When Ag2SiSe3 [P2_1/c, #14] (-1.2% [010] uniaxial strain) is calculated with r2SCAN, the frequency of the lowest Γ-point optical mode (negative values denote imaginary frequencies) is 25.46 cm-1.
We ran PET-OMAD-S+D3(BJ) (machine-learned potential) on CsKCa2P2 [P4mm] (remark: without LO-TO splitting) and found that its ω_max(Γ) is 265 cm-1.
We ran LDA on Ti2WAl3 [Cmmm] and found that its V/N is 15 Å³ per atom.
When rubidium tetrachlorochromate(II) [I4/mmm, #139] is calculated with HISS, the net spin moment is 0.6 μ_B/atom.
We ran PBEsol on M-type lutetium tantalate [C2/c, #15] and found that its static εr is 20. In the lab, LuTaO4 (M'-type fergusonite, P2/a, P2/c) shows a static permittivity of 16.2 (ceramic, 300 K, infrared reflectivity fit).
When SbAsO4 [I4_1/a, #88] is calculated with BEEF-vdW, the E_form is -1.2 eV atom⁻¹.
When TlGa3Al2Sb6 (thallium gallium aluminum antimonide) [P3m1, #156] is calculated with r2SCAN, the V/N is 30 Å³ per atom.
When FePdNi2B2 [Fmm2] is calculated with HSE06 (remark: not the ground state), the net spin moment is 0.5 μ_B/atom.
We ran HSE06 on intermetallic ZrPd3Au2 [Cmmm, #65] ((001) biaxial strain, ε = +2%) and found that its average DOS within approximately ±0.2 eV of the Fermi level is 0.271 states/eV per atom, its strain-induced change in total energy is 7.278 meV per atom and its mean in-plane stress (negative in compression) is 3.284 GPa.
We ran LDA on HfPd2Si [P63/mmc] (on the lattice of HfPd2Al) and found that its average DOS within approximately ±0.2 eV of the Fermi level is 0.631 states/eV per atom.
When Ta2InC (tantalum indium carbide) [R3m, #160] (using the Hf2InC cell parameters) is calculated with HSE06, the theoretical VBM–CBM gap is 0.0 eV.
When Ti6N (titanium nitride) [P-31m, #162] is calculated with HSE06, the frequency of the lowest Γ-point optical mode (negative values denote imaginary frequencies) is 177.8 cm-1.
When SrLaAgSSe2 [Cmcm] is calculated with vdW-DF-C09 (remark: doubtful: it includes the strain energy of another functional's geometry), the E_form is -1.7 eV atom⁻¹.
When Ba5SrS2Se4 [C2/m] is calculated with HSE06, the D_calc is 4.653 g/cc, the average nearest-neighbor distance is 3.215 angstrom, the length of lattice vector a is 23.89 angstrom, the b is 4.595 angstrom, the cell parameter along the c axis is 7.963 angstrom and the angle between the a and c axes of the conventional cell is 109.5 deg.
We ran r2SCAN on CaYC4 (calcium yttrium carbide) [Cmmm, #65] (+1% [001] uniaxial strain) and found that its V/N is 15 Å³ per atom.
We ran r2SCAN on intermetallic Zr2InZn [P4/mmm, #123] and found that its basal-plane resistivity due to electron-phonon scattering at 300 K is 44.14 μΩ·cm, its ρc (phonon-limited, 300 K) is 134.3 μΩ·cm, its electron-phonon coupling constant λ is 1.269 and its electron MFP at 300 K is 3.457 nm.
When K2ZrCl2I4 [C2/m] is calculated with r2SCAN, the average ε∞ is 3.639 and the directionally averaged long-wavelength refractive index is 1.908.
When intermetallic LaIr5Al2 [I4/mmm, #139] (using the LaPt5Al2 cell parameters) is calculated with r2SCAN, the average nearest-neighbor distance is 2.683 angstrom and the Ir-site bond distance averaged over the first neighbor shell is 2.923 angstrom.
We ran r2SCAN on Ge4CuSSe4 [R3m, #160] (remark: doubtful: it relaxed to a cell whose proportions differ from the given one's by over 8%) and found that its average DOS within approximately ±0.2 eV of the Fermi level is 0.225 states/eV per atom, its shear modulus (VRH average) is 12.16 GPa, its VRH Young's modulus is 32.09 GPa, its single-crystal elastic constant C11 is 93.71 GPa, its single-crystal elastic constant C12 is 43.11 GPa and its single-crystal elastic constant C13 is 19.86 GPa.
We ran LDA on SnHgAg2S2Se2 [Fmm2, #42] and found that its V/N is 25 Å³ per atom.
We ran MACE-MPA-0 (machine-learned potential) on W2IrPt [I4/mmm] and found that its E_form is -0.2 eV atom⁻¹.
When intermetallic Ti2W [I4/mmm, #139] ((001) biaxial strain, ε = +3%) is calculated with HISS, the theoretical VBM–CBM gap is 0.0 eV.
When ScWN3 (scandium tungsten nitride) [P2_1/m, #11] is calculated with r2SCAN, the average ε∞ is 7.473 and the directionally averaged long-wavelength refractive index is 2.734.
When magnesium acetylide [P4_2/mnm, #136] ((001) biaxial strain, ε = +1%) is calculated with r2SCAN (remark: without LO-TO splitting), the ω_max(Γ) is 1962 cm-1.